1. Ir2 Mn1 Mo1 (space group #123): DFT (PBEsol) mean atomic volume 14 Å3/atom
2. CaCo2Ge2 (space group I4/mmm): DFT (r2SCAN) E$_{form}$ -0.4 eV atom⁻¹
3. Al2 Nb1 (space group #181), in the unit cell of WAl$_{2}$: mBEEF DOS near E$_{F}$ (about ±0.2 eV) 0.808 states/eV per atom
4. NiAs-type AlP, under biaxial strain of -1.5% in the (11-20) plane: GFN1-xTB (tight binding) mean atomic volume 17 Å3/atom
5. CdSnCl6 (space group R-3): DFT (PBEsol) B$_{0}$ 27 GPa
6. Cu3 Hf8 Ni1 (space group #123): DFT (r2SCAN) DOS near E$_{F}$ (about ±0.4 eV) 0.584 states/eV per atom
7. BaMn2F6 (space group P-31m), spins 120° spiral: hybrid DFT (HSE06) magnetization M 0.0 μ_B/atom
8. Ge1 Ir3 (space group #225): DFT (LDA) mean atomic volume 14 Å3/atom
9. Mo2 O12 Y5 (space group #12), +3% [100] uniaxial strain, lateral dimensions fixed: DFT (PBEsol) highest spin magnetic moment among all atomic sites 0.316 μB, strain energy per atom 9.846 meV/atom, uniaxial stress σ (positive in tension) 8.359 GPa
10. SrScS2 (space group R-3m): mBEEF mean atomic volume 22 Å3/atom
11. Ca1 O7 Sr1 V2 (space group #5): DFT (r2SCAN) transverse elastic wave velocity in the polycrystal 2.845 km s⁻¹, Debye temperature (elastic) 381.2 K
12. Sn10SSeTe8 (space group C2/m): DFT (PBEsol) mean distance between the tin site and the 6 closest atoms 3.100 Å
13. In1 P1 S1 Te2 (space group #44), at p = 1 GPa: PET-OMat-S (machine-learned potential) (remark: doubtful: it relaxed to a cell whose proportions differ from the given one's by over 8%) mean atomic volume 26 Å3/atom
14. Bi2 Ga3 In4 P5 (space group #160): optPBE-vdW (remark: doubtful: it includes the strain energy of another functional's geometry) E$_{form}$ 0.0 eV atom⁻¹
15. tetragonal YOF: DFT (r2SCAN) mean atomic volume 13 Å3/atom [measured: YOF (R-3m): volume = 13.10 Å³/atom (diffraction)]
16. C6 Ta3 Ti2 W1 (space group #164): r2SCAN+SOC computed bandgap 0.0 eV